orthorhombic AgAuLu2S6Sr2 (#38) / PET-OMAD-S (machine-learned potential) / atomic volume 21.6 Å³ per atom
TaWNiCu (Pmmm) / r²SCAN / formation enthalpy 0.11 eV per atom
orthorhombic Ni2Ta (#65), in the TaRh2 lattice / r²SCAN / theoretical energy gap 0.00 eV
orthorhombic AuSb2Sn (#65), at 0.5 GPa / TM / atomic volume 24.7 Å³ per atom
RbCN (Pmmn) / optB88-vdW / effective mass of electrons 1.06 m_0
Mg4Se3Te (Cm), -1% uniaxial strain along [010] / r²SCAN / theoretical energy gap 2.60 eV
tetragonal SiTaZr (#139) / r²SCAN / atomic volume 18.1 Å³ per atom
tetragonal Fe2Mn2Ni (#107), uniaxially strained by +1% along [001], zero transverse strain / r2SCAN+rVV10 / density of electronic states g(E) within roughly 0.2 eV on either side of the Fermi level 0.570 states/eV per atom / spin polarization near the Fermi level -47.79 % / maximum local spin moment 3.767 Bohr magnetons
tetragonal Cu4YZn2 (#139) / PBEsol / bulk modulus 117 GPa
tetragonal AgCdY2 (#123), (001) biaxial strain, ε_∥ = +2.4%, ε_⊥ = 0 / HISS / theoretical energy gap 0.00 eV
trigonal Ru3SnTi2 (#164) / HSE06 / theoretical minimum direct band gap 1.346 eV / hole conductivity effective mass (directional harmonic mean) 0.321 m_0
hexagonal Al3Mo (#194) / vdW-DF3-opt2 / atomic volume 15.2 Å³ per atom [experimental value: Al3Mo (Cm): volume = 15.11 Å³/atom (diffraction)]